Calculated properties

r2SCAN predicts that cubic Li$_{2}$AgAu (space group Fm$\bar{3}$m) has a ΔE$_{f}$ of -0.4 eV atom⁻¹.

r2SCAN gives matlockite PbFCl a computed band gap of 3.9 eV. In experiments on PbFCl (P4/nmm), the band gap is 5.2 eV (single crystal, reflection spectroscopy).

rev-vdW-DF2 gives monoclinic GaTaAs$_{2}$Br$_{2}$ (space group Pm) (remark: doubtful) a m$_{e}$* of 0.87 m_0.

PBE predicts that monoclinic CoCu (space group C2/m) has a minimum distance from Cu to its nearest neighbors of 2.458 angstrom and a d$_{max}$ from Cu to its first coordination shell of 2.646 angstrom.

rev-vdW-DF2 predicts that NbWTe₄ (space group P6̄m2, No. 187) (under biaxial strain of -3% in the (0001) plane) has a lattice parameter a of 3.505 angstrom, a lattice parameter c of 14.23 angstrom, a ρ$_{calc}$ of 8.634 g/cc, a mean distance to the closest neighbouring atom of 2.762 angstrom, a minimum distance from W to its nearest neighbors of 2.737 angstrom and a d$_{max}$ from W to its first coordination shell of 2.737 angstrom.

r2SCAN predicts that monoclinic ZrTiO$_{4}$ (space group P2$_{1}$/m) (at a pressure of 3 GPa) (remark: doubtful: the cell's symmetry or starting geometry may have kept it from a lower structure) has a m$_{e}$* of 1.21 m_0.

PBEsol predicts that rhombohedral Hg$_{2}$PH (space group R3m) has a DOS within ~0.2 eV of E$_{F}$ of 0.330 states/eV per atom and a mean carrier speed at the Fermi energy of 5.188 10⁵ m/s.

PBEsol predicts that tetragonal NaPb (space group P4/mmm) has a ρ$_{calc}$ of 6.965 g/cc, a mean distance to the closest neighbouring atom of 3.369 angstrom, a lattice parameter a of 3.369 angstrom, a lattice parameter c of 4.835 angstrom and an average distance from the Pb site to its 12 nearest neighbors of 3.386 angstrom.